First-principles data

When SrBi2S6 [P-31m, no. 162] (under uniaxial strain of +2% in the [1-100] direction, other dimensions fixed) is calculated with r2SCAN meta-GGA, the lowest optical phonon at the zone centre (negative if imaginary) is 32.44 cm⁻¹.
We ran r2SCAN meta-GGA on HfMoCo4 [F-43m, no. 216] (remark: doubtful: a missing or small moment may come from starting with too little spin, or none) and found that its energy of formation is 0.06 eV per atom.
We ran r2SCAN meta-GGA on TaTe4 [P4/mcc] and found that its volume is 30.3 Å³ per atom. In experiments on TaTe4 (P4cc), the volume is 28.89 Å³/atom (diffraction).
We ran BEEF-vdW on Ta5Cu [P4/mmm, no. 123] and found that its density of states within about 0.2 eV of the Fermi level is 1.105 states/eV per atom.
We ran HSE06 hybrid DFT on Sn5SSe2Te2 [I4mm, no. 107] and found that its computed smallest direct gap is 0.402 eV.
We ran HSE06 hybrid DFT on CaScTaIr2 [I-4m2, no. 119] and found that its volume is 20.9 Å³ per atom.
We ran HSE06 hybrid DFT on SnGe4Si [P3m1, no. 156] and found that its computed smallest direct gap is 0.171 eV.
We ran HSE06 hybrid DFT on SnPb3CGe3 [P3m1] and found that its computed band gap is 0.00 eV.
We ran r2SCAN meta-GGA on In4BAs3Sb2 [Cm] and found that its density is 5.692 g/cm³, its mean distance to the nearest neighbour is 2.471 Å, its lattice constant a is 14.13 Å, its lattice constant b is 4.231 Å, its lattice constant c is 10.43 Å and its β of the conventional cell is 118.6 °.
We ran HSE06 hybrid DFT on Sc3SeO2 [Immm, no. 71] and found that its computed band gap is 0.00 eV.
We ran DFT-LDA on Sb2Al3N5 [I-4m2, no. 119] (under an applied pressure of 3 GPa) and found that its density of states within about 0.2 eV of the Fermi level is 0.187 states/eV per atom.
We ran HSE06 hybrid DFT on LaScPt2Ge2 [P-3m1] (remark: without LO-TO splitting) and found that its top optical phonon is 247 cm⁻¹.
When ordered GaSe0.75S0.25 [P63mc, no. 186] (ε_biax = +2.4% in the (0001) plane) is calculated with HSE06+D3(BJ), the computed smallest direct gap is 1.382 eV, the energy relative to the unstrained cell is 10.44 meV/atom and the mean in-plane stress, positive in tension is 2.925 GPa.
When Zr3Ti3Sn2P [P-62m] is calculated with BEEF-vdW, the volume is 19.5 Å³ per atom.
We ran DFT (PBEsol) on GaAl2P2Sb [I-4m2] (+3% biaxial strain in the (001) plane) and found that its energy relative to the unstrained cell is 13.14 meV/atom and its mean in-plane stress, positive in tension is 2.978 GPa.
When La4O4BrClI2 [I4mm, no. 107] is calculated with MACE-MPA-0 (machine-learned potential), the energy of formation is -3.12 eV per atom.
We ran r2SCAN meta-GGA on Mo3Cr [Immm] (remark: without LO-TO splitting) and found that its top optical phonon is 285 cm⁻¹.
We ran HSE06+D3(BJ) on discandium carbide [P-3m1, no. 164] and found that its lowest optical phonon at the zone centre (negative if imaginary) is 209.6 cm⁻¹.
When RbBeCl3 [Cmc21] is calculated with PBEsol+D3(BJ), the mean electronic relative permittivity is 2.563 and the long-wavelength refractive index (mean over directions) is 1.601.
When L12 Pt3Ti [Pm-3m] is calculated with r2SCAN meta-GGA (remark: without LO-TO splitting), the top optical phonon is 172 cm⁻¹.
We ran HSE12 on CaAu4P2 [R-3m] and found that its computed band gap is 0.00 eV.
When HfAuCu4 [F-43m, no. 216] (ε_biax = +1% in the (001) plane) is calculated with r2SCAN meta-GGA (remark: without LO-TO splitting), the top optical phonon is 332 cm⁻¹.
When Mg2CdZnO4 [R-3m] (+1% uniaxial strain along [0001]) is calculated with DFT (PBEsol), the lattice constant a is 3.064 Å, the lattice constant c is 30.68 Å, the density is 5.798 g/cm³, the mean distance to the nearest neighbour is 2.153 Å, the shortest distance from Mg to its first shell of neighbours is 2.117 Å and the longest distance from Mg to its first shell of neighbours is 2.132 Å.
When Rb3TeF [Pm-3m, no. 221] is calculated with HSE06 hybrid DFT (remark: without LO-TO splitting), the top optical phonon is 177 cm⁻¹.